Simulation summary

Q: What does DFT (PBE) give for Ti3Rh5 in No. 55?
A: The volume per atom is 15 Å³/atom.
When it is measured, the volume is 14.24 Å³/atom (diffraction).

Task: estimate the DFT (r2SCAN) result for WMo2Si6 in No. 21.
Answer: volume per atom 13 Å³/atom

Q: What does DFT (LDA) give for InBNSb in Cm (at 0.5 GPa)?
A: The volume per atom is 17 Å³/atom.

Task: estimate the DFT (PBEsol) result for Zr2TiN3 in No. 139.
Answer: volume per atom 11 Å³/atom

Q: What does PET-OMat-S (machine-learned potential) give for MgCd2S3 in Cmc21?
A: The volume per atom is 25 Å³/atom.

Task: estimate the DFT (LDA) result for Ti3Mo3Co7 in No. 160.
Answer: volume per atom 12 Å³/atom

Q: What does PET-OMat-S (machine-learned potential) give for RuCoPd2Si8 in No. 99 (-1.5% biaxial strain in the (001) plane)?
A: The volume per atom is 15 Å³/atom.

Q: What does DFT (PBEsol) give for Mg3ZnSe4 in No. 215?
A: The volume per atom is 25 Å³/atom.